Computed values

Pt6Ni5P (space group Immm), Pd substituting for Ni (site 3 of 3), 20% Pd by PBEsol -> density of states within about 0.4 eV of the Fermi energy 1.266 states/eV per atom, spin polarisation of the electronic states near the Fermi level -33.59 %, net spin magnetization integrated over the cell 3.466 μB, maximum local spin moment 0.708 μB
Fe₃Si (space group P6₃/mmc, #194) by MVS -> density of states within about 0.4 eV of the Fermi energy 0.640 states/eV per atom, spin polarisation of the electronic states near the Fermi level -41.65 %, maximum local spin moment 2.472 μB; vs measured: Fe3Si (DO3 ordered, Fm-3m): ordered moment = 1.35 μB (for Fe, polarized neutron diffraction)
HfMoGe (space group P31m, #157), zirconium incorporated on the hafnium sublattice, 1 in 9 by r²SCAN -> density of states within about 0.4 eV of the Fermi energy 0.834 states/eV per atom
BaCu (space group R-3m) by optPBE-vdW (remark: doubtful: the average over energy may be far from the value at the Fermi level itself, and can even change the other way) -> density of states within about 0.4 eV of the Fermi energy 0.793 states/eV per atom